Calculated properties

compound & space group & system & method & result & experiment \\
\hline
Cd2SiO4 & #122 & with the lattice vectors of Zn2SiO4 & MACE-MPA-0 (machine-learned potential) & min. optical phonon freq. at Γ (imag. as negative) 44.62 cm⁻¹ & - \\
CdZn7S4Se4 & #156 & - & Stillinger-Weber (force field) & min. optical phonon freq. at Γ (imag. as negative) 31.10 cm⁻¹ & - \\
Sc2B & #164 & - & DFT-LDA & min. optical phonon freq. at Γ (imag. as negative) 186.8 cm⁻¹ & - \\
Zr5Al & #65 & - & hybrid DFT (HSE06) & min. optical phonon freq. at Γ (imag. as negative) 105.5 cm⁻¹ & - \\
PtCoNi2Si2 & P4mm & on the lattice of PtPdNi2Si2 & DFT (r2SCAN) & min. optical phonon freq. at Γ (imag. as negative) 87.62 cm⁻¹ & - \\
ZrNi2P2 & #139 & - & HSE12s & min. optical phonon freq. at Γ (imag. as negative) 152.6 cm⁻¹ & - \\
Zn2AsBr & #115 & - & PET-OMAD-S (machine-learned potential) & min. optical phonon freq. at Γ (imag. as negative) 47.48 cm⁻¹ & - \\
hcp Cd & #194 & ε_[11-20] = -0.75%, uniaxial & DFT (PBEsol) & min. optical phonon freq. at Γ (imag. as negative) 40.36 cm⁻¹; electron-phonon mass enhancement parameter λ 0.457; electronic mean free path ℓ at 300 K 14.87 nm & unstrained Cd (P63/mmc): electron–phonon coupling constant = 0.38 (by McMillan's formula, inverted McMillan formula from Tc and the Debye temperature) \\
TiPtAu & #129 & - & hybrid DFT (HSE06) & min. optical phonon freq. at Γ (imag. as negative) 66.61 cm⁻¹ & - \\
Al3PBiSb & #156 & - & DFT (r2SCAN) & min. optical phonon freq. at Γ (imag. as negative) 29.98 cm⁻¹ & - \\
Al4P2AsSb & Pmm2 & - & PET-OMAD-S+D3(BJ) (machine-learned potential) & min. optical phonon freq. at Γ (imag. as negative) 66.71 cm⁻¹; average κ_L at 300 K 26.78 W m⁻¹ K⁻¹; directionally averaged lattice thermal conductivity at 300 K without isotope scattering 27.11 W m⁻¹ K⁻¹ & - \\
VMnAl2 & F-43m & -3% uniaxial strain along [110] & hybrid DFT (HSE06) & min. optical phonon freq. at Γ (imag. as negative) 172.1 cm⁻¹ & - \\
ordered ZnSe0.5Te0.5 & #156 & - & DFT (r2SCAN) & min. optical phonon freq. at Γ (imag. as negative) 36.94 cm⁻¹ & - \\
ordered Mg0.5Hg0.5Te & #156 & - & PET-MAD-S 1.6 (machine-learned potential) & min. optical phonon freq. at Γ (imag. as negative) 21.77 cm⁻¹ & - \\
ordered Zr2In0.5Al0.5 & #187 & - & MACE-MPA-0 (machine-learned potential) & min. optical phonon freq. at Γ (imag. as negative) 71.05 cm⁻¹ & - \\
TiSn3C4 & P3m1 & - & PET-OMAD-S (machine-learned potential) & min. optical phonon freq. at Γ (imag. as negative) 66.78 cm⁻¹; average κ_L at 300 K 75.85 W m⁻¹ K⁻¹; κ_lat ⊥ c at 300 K 93.91 W m⁻¹ K⁻¹; c-axis phonon thermal conductivity κ_ph at T = 300 K 39.74 W m⁻¹ K⁻¹; directionally averaged lattice thermal conductivity at 300 K without isotope scattering 103.5 W m⁻¹ K⁻¹ & - \\
orthorhombic YInO3 & - & -0.8% (010) biaxial strain & r2SCAN+D3(BJ) & min. optical phonon freq. at Γ (imag. as negative) 56.46 cm⁻¹; average high-frequency dielectric constant 4.198; isotropically averaged refractive index n(λ → ∞) 2.049 & - \\
Lu2N & #166 & with the lattice vectors of Y2N & rVV10 & min. optical phonon freq. at Γ (imag. as negative) 27.93 cm⁻¹ & - \\
AuInGe & F-43m & - & DFT (PBEsol) & min. optical phonon freq. at Γ (imag. as negative) 48.26 cm⁻¹ & - \\
NiTeSe4 & #2 & with the lattice vectors of PtTeSe4 & r2SCAN+rVV10 & min. optical phonon freq. at Γ (imag. as negative) 64.82 cm⁻¹ & - \\
2H-SiC & P63mc & +1.6% uniaxial strain along [1-100] & DFT (r2SCAN) & min. optical phonon freq. at Γ (imag. as negative) 270.1 cm⁻¹; average κ_L at 300 K 417.9 W m⁻¹ K⁻¹; κ_lat ⊥ c at 300 K 439.0 W m⁻¹ K⁻¹; directionally averaged lattice thermal conductivity at 300 K without isotope scattering 468.5 W m⁻¹ K⁻¹ & unstrained SiC (6H, P63mc): thermal conductivity = 5 W/(cm K) (300 K); unstrained SiC (hexagonal α, P63mc): thermal conductivity = 490 W/(m K) (single crystal, in the basal plane, 298 K) \\
BaCaAg2Sn2 & #44 & - & DFT (PBEsol) & min. optical phonon freq. at Γ (imag. as negative) 45.81 cm⁻¹ & - \\
YScGa2N4 & #123 & with the lattice vectors of YScIn2N4 & hybrid DFT (HSE06) & min. optical phonon freq. at Γ (imag. as negative) -266.6 cm⁻¹ & - \\
ScAlPAs & #156 & - & DFT (r2SCAN) & min. optical phonon freq. at Γ (imag. as negative) 36.96 cm⁻¹; average high-frequency dielectric constant 8.203; isotropically averaged refractive index n(λ → ∞) 2.864 & - \\